Task: estimate the r²SCAN+rVV10 result for cubic CaCd₃S₄ (space group No. 215).
Answer: volume 26.4 Å³/atom

Q: What does r2SCAN give for orthorhombic LaPt₅Sn₃ (space group No. 63)?
A: The volume is 21.1 Å³/atom.

Task: estimate the r2SCAN result for tetragonal Cs₃In₂Br₇ (space group No. 139).
Answer: volume 39.4 Å³/atom

Task: estimate the r2SCAN result for Co2InSn (space group Fm-3m).
Answer: volume 15.0 Å³/atom

Task: estimate the r2SCAN result for cubic TaGa (space group No. 198).
Answer: volume 16.8 Å³/atom

Q: What does r²SCANh give for trigonal RbBa₇Ta₁₆O₄₈ (space group No. 162)?
A: The volume is 15.7 Å³/atom.

Q: What does r2SCAN give for orthorhombic Al₁₆Ti₇TcO₄₀ (space group No. 42)?
A: The volume is 10.2 Å³/atom.

Task: estimate the r²SCAN+rVV10 result for tetragonal BaCaTe₄ (space group No. 125).
Answer: volume 34.6 Å³/atom

Q: What does r2SCAN give for monoclinic NbSi₁₅B₈P₈ (space group No. 5)?
A: The volume is 15.4 Å³/atom.

Task: estimate the r2SCAN result for tetragonal W₂Si (space group No. 140).
Answer: volume 14.4 Å³/atom

Task: estimate the r2SCAN result for monoclinic TbSnO₃Cl (space group No. 12).
Answer: volume 16.3 Å³/atom

Task: estimate the r2SCAN result for rhombohedral Ca₃Sc₄O₉ (space group No. 146).
Answer: volume 12.9 Å³/atom

Task: estimate the r2SCAN result for orthorhombic LaSc₂Si₄ (space group No. 71).
Answer: volume 19.6 Å³/atom

As measured, LiYF4 (I41/a) has a volume of 11.93 Å³/atom (diffraction).
Task: estimate the r²SCAN+rVV10 result for scheelite LiYF₄.
Answer: volume 11.8 Å³/atom

Q: What does r²SCAN+rVV10 give for trigonal Si₂Te₃ (space group No. 162)?
A: The volume is 28.3 Å³/atom.

Q: What does r2SCAN give for BaPd6Ga4 (space group P-6m2)?
A: The volume is 17.2 Å³/atom.

Task: estimate the r2SCAN result for orthorhombic Sc₂Ni₃Ge₅ (space group No. 72) (spin polarization neglected).
Answer: volume 15.4 Å³/atom

Task: estimate the r2SCAN result for tetragonal Ni₂AuAl (space group No. 123).
Answer: volume 12.7 Å³/atom

Q: What does r2SCAN give for monoclinic Na₄AlSnSi₂O₈(PO₄) (space group No. 9) (spin polarization neglected)?
A: The volume is 11.7 Å³/atom.

Task: estimate the r2SCAN result for monoclinic NaGdI₄ (space group No. 13).
Answer: volume 41.9 Å³/atom

Q: What does r²SCAN+rVV10 give for trigonal SbSe (space group No. 164)?
A: The volume is 28.1 Å³/atom.

Q: What does r2SCAN give for orthorhombic In₂₄TaV₇O₅₆ (space group No. 42)?
A: The volume is 12.1 Å³/atom.

Q: What does r²SCAN+rVV10 give for orthorhombic Ti₂BN (space group No. 63)?
A: The volume is 10.0 Å³/atom.

Q: What does r2SCAN give for cubic Al₃TiN₄ (space group No. 221)?
A: The volume is 8.7 Å³/atom.